Formula; Symmetry; Case; Method; Result; measured
GaAl2BN4; I-4; at 6 GPa; PBE0; computed minimum direct band gap 5.091 eV; -
CrB-type YGe; -; +0.8% (001) biaxial strain; r2SCAN meta-GGA; "DOS within ~0.2 eV of EF 0.448 states/eV per atom; mean Fermi speed 5.040 10⁵ m/s; strain-induced change in total energy 1.641 meV per atom; mean in-plane normal stress in the tension-positive convention 1.417 GPa"; -
orthorhombic BaMgAl2Si; Imm2; -; DFT (PBEsol); "DOS within ~0.2 eV of EF 0.323 states/eV per atom; isotropic shear modulus μ (Hill approximation) 38.18 GPa; Hill-averaged Young's modulus 92.62 GPa; Hill-averaged Poisson ratio 0.213; longitudinal sound speed in the polycrystalline material 5.452 km/s; transverse elastic wave velocity in the polycrystal 3.292 km/s"; -
rhombohedral Ta2Mo3Ni; R-3m; -; PET-OMat-S (machine-learned potential); volume per atom 16.0 Å³/atom; -
triclinic ordered Cs1.5Rb0.5PdTeSe; P1; -; PET-OMAD-S+D3(BJ) (machine-learned potential); "isotropic shear modulus μ (Hill approximation) 10.39 GPa; Hill-averaged Young's modulus 27.83 GPa; ω_max(Γ) of the simulation cell 226.1 cm⁻¹; mixing energy relative to Cs3RbPd2Te4 and Cs3RbPd2Se4 in the C2 structure 12.57 meV per atom; Hill-averaged Poisson ratio 0.340; longitudinal sound speed in the polycrystalline material 2.696 km/s"; -
PtPdTe3S; P3m1; -; BEEF-vdW; volume per atom 24.2 Å³/atom; -
tetragonal BeMg4S5; I-4m2; -; DFT (PBEsol); "orientationally averaged effective hole mass (harmonic average) 0.750 m0; isotropic shear modulus μ (Hill approximation) 21.83 GPa; Hill-averaged Young's modulus 58.77 GPa; elastic tensor component C11 100.5 GPa; elastic tensor component C12 31.18 GPa"; -
Ag2AuIn; P4/mmm; on the lattice of Pd2AuIn; SCAN+rVV10; "DOS within ~0.2 eV of EF 0.255 states/eV per atom; mean Fermi speed 12.64 10⁵ m/s"; -
PtAu2Cu; Cmmm; -; HSE06 hybrid DFT; computed Eg 0.00 eV; -
tetragonal Nb2N (diniobium nitride); P4_2/mnm; -; HISS; DOS within ~0.2 eV of EF 0.547 states/eV per atom; -
orthorhombic GeGa2O4; Ama2; +2% biaxial strain parallel to (010), zero out-of-plane strain; HSE06 hybrid DFT; computed Eg 4.49 eV; -
monoclinic H4FeO2Br2; C2/m; -; DFT (PBEsol); "unit-cell edge length a 7.824 Å; b-axis lattice constant 8.623 Å; unit-cell edge length c 3.670 Å; density 3.431 g/cm3; mean nearest-neighbour distance 1.391 Å; conventional unit cell angle β 100.3 degrees"; -
triclinic KBiIn2I5Cl; P1; -; HSE06 hybrid DFT; enthalpy of formation -0.86 eV/atom; -
orthorhombic Cu2SnS3 (dicopper tin trisulfide); Imm2; under an applied pressure of 6 GPa; PET-OMAD-S (machine-learned potential); volume per atom 18.2 Å³/atom; Cu2SnS3 (Cc) at ambient pressure: volume = 20.06 Å³/atom (293 K, diffraction)
orthorhombic Ta4CN3; Cmm2; -; SCAN+rVV10; computed Eg 0.00 eV; -
TaNb6Au; Pm-3; -; HSE06 hybrid DFT; "isotropic shear modulus μ (Hill approximation) 68.47 GPa; Hill-averaged Young's modulus 183.9 GPa; elastic tensor component C11 303.9 GPa; elastic tensor component C12 140.8 GPa; elastic tensor component C44 60.92 GPa; Hill-averaged Poisson ratio 0.343"; -